(100)-oriented TiRhPtZn surface (space group I$\bar{4}$m2, no. 119), 10.0 Å thick | HSE06 | calculated VBM–CBM gap 0.00 eV
Ag$_{2}$HgO$_{4}$ (space group I4$_{1}$/a, no. 88), neutral V$_{O}$ center, supercell size: 28 atoms | PBE0 | calculated largest energy gap near the Fermi level 1.274 eV | calculated HOMO-LUMO gap 1.274 eV
AlGa$_{3}$S$_{6}$ (space group Cm, no. 8) | PBEsol | G$_{VRH}$ 18.28 GPa | VRH-averaged elastic modulus E 45.65 GPa | highest Γ-point phonon frequency of the simulation cell 497.3 cm⁻¹ | excess enthalpy over a mechanical mixture of I41md Ga$_{2}$S$_{3}$ and I41md Al$_{2}$S$_{3}$ 1.507 meV/atom | ν$_{H}$ 0.249 | aggregate compressional wave velocity V$_{P}$ 4.304 km/s
Nb$_{2}$Rh$_{9}$Zn (space group P4/mmm, no. 123) | r2SCAN | ΔE$_{f}$ -0.44 eV atom⁻¹
Ru$_{3}$PtGa$_{4}$ (space group R$\bar{3}$m, no. 166), Cd$_{Ga}$ center (14-fold site), sublattice concentration 1/16 | PBEsol | density of states within about 0.4 eV of the Fermi energy 0.458 states/eV per atom
barium indate (space group C2/m, no. 12) | PBEsol | lowest zone-center optical phonon frequency (negative if imaginary) 83.89 cm⁻¹
Ga$_{2}$GeSe (space group I$\bar{4}$2d, no. 122) | PBEsol | lowest zone-center optical phonon frequency (negative if imaginary) 62.29 cm⁻¹
Sc$_{5}$CuZn$_{4}$ (space group P4/mmm, no. 123) | PET-MAD-S 1.6 (machine-learned potential) | G$_{VRH}$ 41.51 GPa | VRH-averaged elastic modulus E 104.6 GPa | elastic stiffness coefficient c$_{11}$ 114.1 GPa | elastic stiffness coefficient c$_{12}$ 51.65 GPa | elastic stiffness coefficient c$_{13}$ 53.41 GPa | elastic stiffness coefficient c$_{33}$ 109.9 GPa
Hf4CuGa (space group P4/mcc) | r2SCAN | calculated VBM–CBM gap 0.00 eV
(101)-oriented VRuAg$_{2}$ surface (space group P4/nmm, no. 129), 8.6 Å thick | HSE06 | work function φ 4.26 eV
Hf5N4 (space group I4/m), (100) surface, 14.2 Å film | HSE06 | calculated VBM–CBM gap 0.00 eV
K4As3PH4 (space group P1) | HSE06 (remark: doubtful: it includes the strain energy of another functional's geometry) | excess enthalpy over a mechanical mixture of P1 KPH and P1 KAsH 2.754 meV/atom
MgVRu$_{2}$ (space group P4/mmm, no. 123) | PBEsol | B$_{0}$ 179 GPa
TaWO$_{4}$ (space group Pmn2$_{1}$, no. 31) | PBEsol | θ$_{D}$ from elastic constants 518.4 K
La$_{2}$VIr$_{4}$Si$_{3}$ (space group P$\bar{4}$m2, no. 115), Ge$_{Si}$ center (5-fold site), sublattice concentration 1/9 | PET-OMat-S (machine-learned potential) | energy of substitution 0.65 eV
SnBiSbTe$_{4}$ (space group P2/m, no. 10), ultrathin sheet, number of layers: 2 | SG4 | conduction-band effective mass 0.09 m_0
TiVO$_{3}$ (space group P1, no. 1), Pt$_{Ti}$ center (site 3 of 4), sublattice concentration 1/8 | HSE06 (remark: not the ground state) | density of states within about 0.4 eV of the Fermi energy 0.019 states/eV per atom | total spin magnetic moment of the cell 18 Bohr magnetons | maximum spin magnetic moment on a single atom 2.102 Bohr magnetons
ZrPtSe$_{2}$Te$_{2}$ (space group Cm, no. 8) | HSEsol | calculated VBM–CBM gap 0.00 eV
Ca$_{2}$C$_{3}$ (space group Pnnm, no. 58) | r2SCAN | directional harmonic mean hole mass ⟨1/m$_{h}$*⟩⁻¹ 1.380 m_0 | G$_{VRH}$ 12.48 GPa | VRH-averaged elastic modulus E 35.23 GPa | ν$_{H}$ 0.411 | aggregate compressional wave velocity V$_{P}$ 6.043 km/s | transverse elastic wave velocity in the polycrystal 2.347 km/s
YSc4In3N8 (space group Cm) | HSE06 | calculated largest energy gap near the Fermi level 2.463 eV | calculated HOMO-LUMO gap 2.463 eV
Au4Si, (110) film, about 8 Å thick, with Cd for the outermost Au | HISS+SOC (remark: doubtful: this k-mesh is coarse for a metal) | work function φ 3.67 eV
Mg$_{2}$VI$_{6}$ (space group P$\bar{3}$1m, no. 162), ultrathin sheet, layer count 1 | r2SCAN+D3(BJ) | ΔE$_{f}$ -1.28 eV atom⁻¹
(11$\bar{2}$0)-oriented In$_{4}$AlN$_{2}$As$_{3}$ surface (space group R3m, no. 160), 7.8 Å thick | HSE06 | ionisation energy 5.41 eV
Ca5NbO6 (space group C2/m) | SevenNet-0 (machine-learned potential) | average volume per atom 13.4 A^3/atom
Ca$_{2}$LaInSe$_{3}$S (space group Pm, no. 6) | MACE-MPA-0+D3(BJ) (machine-learned potential) | transverse elastic wave velocity in the polycrystal 2.186 km/s | θ$_{D}$ from elastic constants 241.8 K
BaSrLa$_{2}$Co$_{4}$O$_{10}$ (space group I4/mmm, no. 139) | HSE06 (remark: doubtful: it includes the strain energy of another functional's geometry) | excess enthalpy over a mechanical mixture of P4/mmm BaLaCo$_{2}$O$_{5}$ and P4/mmm SrLaCo$_{2}$O$_{5}$ -11.89 meV/atom
BaCoF$_{6}$ (space group R$\bar{3}$m, no. 166) | r2SCAN | average volume per atom 14.0 A^3/atom
Nb$_{6}$SnGeC$_{2}$ (space group Amm2, no. 38) | PBEsol | ΔE$_{f}$ -0.54 eV atom⁻¹
(010)-oriented silver gallium telluride surface (space group P2$_{1}$/c, no. 14), 4.1 Å thick | r2SCAN | calculated min. direct gap 2.179 eV; vs lab value: bulk AgGaTe2 (I-42d): band gap = 1.32 eV
MnNi3Ga, (110) film, about 8 Å thick (on the ordered crystal's own axes), with Pt for the outermost Ni | HISS (remark: doubtful: the cells may differ in a second way, such as a distortion that only some of them made, so their differences needn't come from the stated change) | work function φ 4.56 eV
AgCu$_{2}$Al$_{5}$ (space group Cm, no. 8), Ga$_{Al}$ center (next to 3 Ag, 5 Al and 5 Cu), sublattice concentration 1/15 | PBEsol | energy of substitution 0.18 eV
RuMn$_{3}$S$_{6}$ (space group R$\bar{3}$, no. 148), Ni$_{Mn}$ center (site 1 of 2), sublattice concentration 1/9 | PBEsol (remark: not the ground state) | energy of substitution 1.10 eV